{"compound": "Be1 H4 Li2", "space_group": "Fd-3m, no. 227", "method": "r2SCAN", "formation energy [eV/atom]": -0.28}
{"compound": "Cu1 P1 S3 Zn4", "space_group": "R3m, no. 160", "method": "r2SCAN", "formation energy [eV/atom]": -0.69}
{"compound": "Na1 Sb1 Sr1", "space_group": "P-62m, no. 189", "method": "PBE", "formation energy [eV/atom]": -0.84}
{"compound": "C1 In2 Pb5 Zr2", "space_group": "P-3m1, no. 164", "method": "r2SCAN", "formation energy [eV/atom]": -0.25}
{"compound": "Ca4Cu2P3I", "space_group": "P-3m1", "method": "r2SCAN", "formation energy [eV/atom]": -1.17}
{"compound": "L10 PtZn", "space_group": "P4/mmm", "method": "r2SCAN+rVV10", "formation energy [eV/atom]": -0.63}
{"compound": "Ga3 P2 Si5", "space_group": "Pmm2, no. 25", "method": "r2SCAN", "formation energy [eV/atom]": -0.17}
{"compound": "Bi2 Br3 Cl3", "space_group": "R32, no. 155", "method": "r2SCAN+rVV10", "formation energy [eV/atom]": -0.99}
{"compound": "F4 Li2 Mg1", "space_group": "Cmmm, no. 65", "method": "r2SCAN", "formation energy [eV/atom]": -3.38}
{"compound": "Al1 Ga1 Sb2", "space_group": "R3m, no. 160", "method": "r2SCAN+rVV10", "formation energy [eV/atom]": -0.22}
{"compound": "B1 F4 Li1", "space_group": "Cc, no. 9", "method": "r2SCAN+rVV10", "formation energy [eV/atom]": -3.17, "lab value": "B1 F4 Li1 (P3121): formation enthalpy -1843 kJ/mol (298.15 K, National Bureau of Standards critical evaluation of thermochemical measurements)"}
{"compound": "BiAlWO6", "space_group": "P3", "method": "r2SCAN", "formation energy [eV/atom]": -2.33}
{"compound": "Ca1 Si1 Zn1", "space_group": "F-43m, no. 216", "method": "HSE06", "formation energy [eV/atom]": -0.25}
{"compound": "Cl3 Li2 Na1", "space_group": "Cmc2_1, no. 36", "method": "r2SCAN", "formation energy [eV/atom]": -2.05}
{"compound": "CsNb2HO5", "space_group": "Pna21", "method": "r2SCAN", "formation energy [eV/atom]": -2.44}
{"compound": "Be2Ti3N4", "space_group": "R-3m", "method": "PBE", "formation energy [eV/atom]": -1.23}